compound, symmetry, system, functional, remark, result, measured
RhCoP, P4/nmm, -, HSE06, -, enthalpy of formation -0.58 eV per atom, -
RuAl, P213, fixed PtAl cell, HISS, -, density of states within about 0.2 eV of the Fermi energy 0.528 states/eV per atom, -
BiAsSe, C2/m, -, rVV10, -, cell volume per atom 29.0 Å³/atom, -
Sn, Fmmm, -, HSE06, -, theoretical bandgap energy 0.00 eV, Sn (α (gray tin)): band gap = 0.0 eV
cristobalite-type AlPO4, I-4, under uniaxial strain of +1.5% in the [100] direction, N12-SX, -, cell volume per atom 17.1 Å³/atom, unstrained AlPO4 (P3121): volume = 12.89 Å³/atom (diffraction)
TaW3Mo4, Pmmm, -, PBEsol, without LO-TO splitting, highest-frequency Γ mode without LO–TO splitting 268 1/cm, -
TaTi3S4Se4, P3m1, on the lattice of TaMo3S4Se4, LDA, -, theoretical bandgap energy 0.00 eV, -
MoN2, P63/mmc, under uniaxial strain of -1.2% in the [11-20] direction, r2SCAN, without LO-TO splitting, highest-frequency Γ mode without LO–TO splitting 1131 1/cm, -